Calculated properties

TiNi5 in Cmmm | SOGGA | N(E) within ~0.2 eV of EF: 1.035 states/eV per atom | arithmetic mean of the Voigt and Reuss shear moduli: 97.52 GPa | Young's modulus E in the Hill approximation: 255.4 GPa | Poisson's ratio (Voigt–Reuss–Hill average): 0.309 | polycrystalline longitudinal elastic wave velocity vl: 6.377 km/s | transverse sound velocity vt of the polycrystalline aggregate: 3.349 km/s
tetragonal BaPt2Ga2 in I4/mmm | DFT-HSE06 | N(E) within ~0.2 eV of EF: 0.445 states/eV per atom
rhombohedral WCu5 in R32 | PBEsol+SOC | N(E) within ~0.2 eV of EF: 0.858 states/eV per atom | largest single-site spin moment (m_max): 0.182 μ_B | maximum absolute site-resolved orbital moment m_orb: 0.024 μ_B
hexagonal CaAuSb in P63mc | GAM (remark: doubtful: this method may have relaxed the cell to another structure than the given one) | N(E) within ~0.2 eV of EF: 0.110 states/eV per atom | arithmetic mean of the Voigt and Reuss shear moduli: 19.18 GPa | Young's modulus E in the Hill approximation: 49.79 GPa | elastic stiffness coefficient c11: 94.74 GPa | elastic stiffness coefficient c12: 55.50 GPa | elastic stiffness coefficient c13: 16.84 GPa
tetragonal ZrNiSi in I4/mmm | DFT-PBEsol | N(E) within ~0.2 eV of EF: 0.685 states/eV per atom | arithmetic mean of the Voigt and Reuss shear moduli: 100.8 GPa | Young's modulus E in the Hill approximation: 252.6 GPa | elastic stiffness coefficient c11: 270.2 GPa | elastic stiffness coefficient c12: 114.2 GPa | elastic stiffness coefficient c13: 109.6 GPa
monoclinic Nb3Ge5As in C2 | DFT-HSE06 | N(E) within ~0.2 eV of EF: 0.249 states/eV per atom
La4NiGa3 in Pmm2 | SG4 | N(E) within ~0.2 eV of EF: 0.997 states/eV per atom
orthorhombic ordered Si0.5Sn0.5 in Iba2 | DFT-PBEsol | N(E) within ~0.2 eV of EF: 0.227 states/eV per atom
rhombohedral Mn2GaB6 in R-3m, on the lattice of Al2GaB6 | DFT-PBEsol | N(E) within ~0.2 eV of EF: 0.416 states/eV per atom | DOS spin polarization near EF: 63.26 % | largest single-site spin moment (m_max): 2.662 μ_B
tetragonal AuNiSn in P4/nmm | WC | N(E) within ~0.2 eV of EF: 0.611 states/eV per atom
Pt4Ag in I4/m, on the lattice of Pt4Cu | DFT-PBEsol | N(E) within ~0.2 eV of EF: 1.256 states/eV per atom
cubic ScHf3N4 in Pm-3m | OFR2 | N(E) within ~0.2 eV of EF: 0.266 states/eV per atom
Sc4TiO4 in I4/m, on the lattice of Sc4TiN4 | MS2 | N(E) within ~0.2 eV of EF: 0.639 states/eV per atom
orthorhombic ZrVIr in Imma | DFT-HSE06 | N(E) within ~0.2 eV of EF: 0.505 states/eV per atom
orthorhombic nickel monosilicide (NiSi) in Pmmn | DFT-r2SCAN | N(E) within ~0.2 eV of EF: 0.214 states/eV per atom | average electron speed at the Fermi level: 4.637 10⁵ m/s | ħω_p (directional average): 3.820 eV | direction-averaged ρλ: 19.86 10⁻¹⁶ Ω m² [experiment: NiSi (Pnma): plasma energy = 3.8 eV (Drude fit to optical constants)]
cubic trimolybdenum phosphide (Mo3P) in Pm-3n, on the lattice of V3P | DFT-r2SCAN | N(E) within ~0.2 eV of EF: 0.445 states/eV per atom
ScTiFe4 in F-43m | r²SCAN+rVV10 (remark: doubtful) | N(E) within ~0.2 eV of EF: 0.392 states/eV per atom | DOS spin polarization near EF: -15.77 % | largest single-site spin moment (m_max): 2.517 μ_B
rhombohedral TiV2C2 in R-3m | DFT-r2SCAN | N(E) within ~0.2 eV of EF: 0.330 states/eV per atom
orthorhombic Ti2IrCu5 in C222 | HISS+SOC | N(E) within ~0.2 eV of EF: 0.208 states/eV per atom
tetragonal Pd3Ga2 in I4/mmm | DFT-HSE06 | N(E) within ~0.2 eV of EF: 0.264 states/eV per atom
trigonal Ca2Zn3 in P-3m1 | DFT-PBEsol | N(E) within ~0.2 eV of EF: 0.659 states/eV per atom | ħω_p (directional average): 5.008 eV | Drude plasma frequency for light polarized in the basal plane: 5.424 eV | direction-averaged ρλ: 13.73 10⁻¹⁶ Ω m² | (ρλ)_ab: 12.65 10⁻¹⁶ Ω m² | c-axis resistivity scaling figure of merit (ρ0λ): 16.58 10⁻¹⁶ Ω m²
CsCl-type cobalt monosilicide in Pm-3m, -2.25% biaxial strain in the (001) plane, other dimensions held | WC | N(E) within ~0.2 eV of EF: 0.830 states/eV per atom | average electron speed at the Fermi level: 2.779 10⁵ m/s | DOS spin polarization near EF: -47.76 % | largest single-site spin moment (m_max): 0.428 μ_B
monoclinic TaWSe3S in Pm, +1.5% biaxial strain in the (001) plane | rVV10 | N(E) within ~0.2 eV of EF: 0.520 states/eV per atom | strain energy: 6.053 meV/atom | average in-plane stress (tensile positive): 2.983 GPa
Ti3Mo2 in R-3m | r²SCAN+SOC | N(E) within ~0.2 eV of EF: 1.179 states/eV per atom
rhombohedral dititanium nitride (Ti2N) in R-3m | DFT-HSE06 | N(E) within ~0.2 eV of EF: 0.577 states/eV per atom | average electron speed at the Fermi level: 4.316 10⁵ m/s
Y2Ir6B in Fm-3m | vdW-DF2 | N(E) within ~0.2 eV of EF: 0.527 states/eV per atom
hexagonal Sc2AsTe in P63/mmc, -1% biaxial strain in the (0001) plane | WC | N(E) within ~0.2 eV of EF: 0.534 states/eV per atom
orthorhombic Sn4CGe3 in Amm2 | DFT-PBEsol | N(E) within ~0.2 eV of EF: 0.260 states/eV per atom
cubic TiVZn4 in F-43m | DFT (LDA) (remark: not the ground state) | N(E) within ~0.2 eV of EF: 1.075 states/eV per atom | DOS spin polarization near EF: -43.73 %
orthorhombic ordered Ga1.5Al0.5NAs in Cmm2 | DFT-HSE06 | N(E) within ~0.2 eV of EF: 0.079 states/eV per atom
tetragonal ZrMo5Ge2 in P-4m2 | DFT-PBEsol | N(E) within ~0.2 eV of EF: 0.474 states/eV per atom | arithmetic mean of the Voigt and Reuss shear moduli: 116.5 GPa | Young's modulus E in the Hill approximation: 298.4 GPa | elastic stiffness coefficient c11: 428.6 GPa | elastic stiffness coefficient c12: 130.1 GPa | elastic stiffness coefficient c13: 134.5 GPa
tetragonal Ca4Zn in I4/mmm, on the lattice of Sr4Zn | AM05 | N(E) within ~0.2 eV of EF: 1.016 states/eV per atom